Comparing methods with experiment: band gap

Ta5Ge3 (I4/mcm). In the lab it is 0 eV (α, metallic, no gap). Calculations give 0.00 eV with PBE, 0.00 eV with AM05, 0.00 eV with revPBE, 0.00 eV with r2SCAN and 0.00 eV with PBEsol.

Fe2B2O5 (P-1). Experiment gives 3.6 eV (absorption edge from diffuse reflectance). Calculations give 3.50 eV with HSE06, 0.25 eV with PBE, 0.16 eV with LDA, 4.28 eV with PBE0 and 4.28 eV with PBE0, on the r²SCAN+U structure.

In2Se3 (R-3m). In the lab it is 1.31 eV (β). Calculations give 0.40 eV with HSE06+D3.

orthorhombic perovskite NaTaO3 (Pnma). In the lab it is 4.0 eV (perovskite, approximate). Calculations give 2.62 eV with PBE, 4.21 eV with HSE06, 4.93 eV with PBE0, 3.23 eV with r2SCAN and 2.64 eV with LDA.